First-principles data

When ScGaN2 (P3m1) is calculated with r2SCAN, the computed band gap is 2.68 eV. We ran revPBE on WNbO5 (I4mm) and found that its computed band gap is 0.00 eV. When a 2D sheet of BiSbSeTe2 is calculated with HSE03, the computed band gap is 0.99 eV. When CaF2 (Fm-3m) is measured, the band gap is 12.0 eV (298 K). When fluorite calcium difluoride is calculated with PBE, the computed band gap is 7.19 eV. Measurements on unstrained IrTe2 (C2/m) find a band gap of 0 eV (a metal, no gap). When iridium ditelluride (C2/m) (+2% (001) biaxial strain, out-of-plane dimension fixed) is calculated with TPSS, the computed band gap is 0.00 eV. We ran HSE06 on Cd2SrAs2 (P-3m1) and found that its computed band gap is 1.01 eV. We ran r²SCAN0 on aktashite (Hg3Cu6As4S12) (ε_[0001] = -1.5%, uniaxial) and found that its computed band gap is 2.19 eV. When BaCaHf2O6 (P4/mmm) (on the lattice of BaSrHf2O6) is calculated with HSE06@PBE, the computed band gap is 5.42 eV. Experimentally, ZrSSe (P-3m1) has a band gap of 1.46 eV (single crystal, n-type, approximate). When ZrSSe (P3m1) is calculated with GW (G₀W₀@PBEsol), the computed band gap is 1.09 eV. When TlInCo4 (P-6m2) is calculated with PBEsol, the computed band gap is 0.00 eV. When Cd4SeSTe2 (Pm) (-1.2% biaxial strain parallel to (001)) is calculated with HSE06, the computed band gap is 0.69 eV. When Ga4TeSeS2 (Pm) is calculated with HSE06@PBE, the computed band gap is 1.96 eV. We ran mBJ on Y2LiNaTe4 (Cm) and found that its computed band gap is 1.30 eV. We ran PBE on ZnRu2Sr6O12 (C2/m) (at 3 GPa) and found that its computed band gap is 0.00 eV. Experiment gives unstrained SnO2 (P42/mnm) a band gap of 3.5 eV (approximate). When anatase-type tin(IV) oxide (ε_[110] = -2%, uniaxial) is calculated with GW (G₀W₀@PBE), the computed band gap is 3.16 eV. In the lab, unstrained CaSi2 (Cc type, tetragonal) shows a band gap of 0 eV (a metal, no gap). When calcium disilicide (P4_332) (lattice fixed to that of SrSi2) is calculated with HSE06, the computed band gap is 0.00 eV. We ran PBE on a sheet of HfZrSe2Te2 (+3.6% biaxial strain in its plane) and found that its computed band gap is 0.21 eV. Measurements on TiO2 (I41/amd) find a band gap of 3.2 eV (anatase). We ran r2SCAN on anatase titanium(IV) oxide and found that its computed band gap is 2.47 eV. When Si2CGe (I-42d) (+1% biaxial strain in the (001) plane) is calculated with GFN1-xTB (tight binding), the computed band gap is 0.79 eV. Experimentally, unstrained CoTi (Pm-3m) has a band gap of 0 eV (a metal, no gap). When CoTi (Pm-3m) (-0.75% biaxial strain parallel to (001)) is calculated with LDA, the computed band gap is 0.00 eV. We ran PBE0 on Sc2S2Se (I-4m2) (at 6 GPa) and found that its computed band gap is 1.79 eV. We ran r2SCAN on a sheet of SnO (-1.2% biaxial strain in its plane) and found that its computed band gap is 3.46 eV. We ran PBEsol on Ru2P (Pnma) and found that its computed band gap is 0.00 eV. We ran PBE0@PBE on Zr2SrPbO6 (Amm2) and found that its computed band gap is 5.74 eV.